Task: estimate the HSE06, with r²SCAN's spin-orbit correction result for InGeSe [R-3m].
Answer: calculated band-gap energy (E_g) in the PV cell 0.73 eV

Task: estimate the DFT-r2SCAN result for MnCaSrO4 [I4mm].
Answer: volumetric mass density 4.83 g/cm^3, decomposition energy (negative if stable) 18 meV per atom and cohesive energy per atom 5.42 eV/atom

Q: What does DFT-r2SCAN give for Fe2BaP2 [I4/mmm]?
A: The mean atomic volume is 19.3 Å³/atom.
Measurements on Fe2BaP2 (I4/mmm) find a volume of 18.35 Å³/atom (diffraction).

Q: What does DFT-r2SCAN give for the (11-21) surface of Ba3P6O6N8 [P-3]?
A: The surface energy σ is 0.92 J/m^2.

Task: estimate the DFT-r2SCAN result for BePt2Fe [P4/mmm].
Answer: modulus of elasticity in shear 105 GPa and E 272 GPa

Task: estimate the a test of r²SCAN's magnetic order (no splitting calculated) result for Fe4Ba4O11 [P1] (remark: not an altermagnet).
Answer: mean altermagnetic spin-splitting energy calculated with the HSE06 hybrid functional 0.000 eV

Q: What does r²SCAN with spin-orbit coupling in second variation give for cementite (Fe3C) [Pnma]?
A: The orbital contribution μ_L to the moment of the most magnetic atom in r²SCAN is 0.052 μB.

Task: estimate the an optimally tuned hybrid with spin-orbit coupling result for Ba2WO5 [P1].
Answer: calculated energy gap 5.38 eV
Measurements on Ba2WO5 (Pnma) find a band gap of 3.9 eV (powder, UV-vis diffuse reflectance).

Task: estimate the DFT-r2SCAN result for tau-Ni23B6.
Answer: maximum local magnetic moment 1.03 μB, saturation magnetization 0.00 T, spin polarization ratio at the Fermi energy (absolute value) 0.00 % and lowest energy among non-FM spin configurations, referenced to FM -18 meV per magnetic atom

Task: estimate the DFT-r2SCAN result for Mg3Rb2H8 [C2/m].
Answer: mean atomic volume 15.5 Å³/atom

Task: estimate the DFT-r2SCAN result for WZr3N4 [Pm-3m].
Answer: maximum local magnetic moment 0.27 μB, saturation magnetization 0.06 T, spin polarization ratio at the Fermi energy (absolute value) 8 % and lowest energy among non-FM spin configurations, referenced to FM 8 meV per magnetic atom

Q: What does DFT-r2SCAN give for W3MnB3 [Cmcm]?
A: The bulk modulus is 315 GPa.

Q: What does DFT-r2SCAN give for β-MnS [F-43m]?
A: The enthalpy of formation is -1.12 eV/atom.
Measurements on it find a formation enthalpy of -47.6 kcal/mol (β, sphalerite, 298 K).

Q: What does DFT-HSE06 give for V2NbO6 [P4_2/mnm]?
A: The calculated energy gap is 0.92 eV.

Task: estimate the BEEF-vdW result for Y2O4 [C2/m] (compare: mixture).
Answer: energy of formation ΔE_f at the BEEF-vdW level -3.012 eV/atom, formation energy uncertainty from the BEEF-vdW ensemble 0.313 eV/atom, ensemble spread of the energy of decomposition into competing phases 46 meV per atom and share of ensemble functionals that energetically favor it over the mixture of competing phases 25 %

Q: What does DFT-r2SCAN give for the (102) surface of Be3ZnSe4 [I-42m]?
A: The E_vac − E_VBM is 6.18 eV.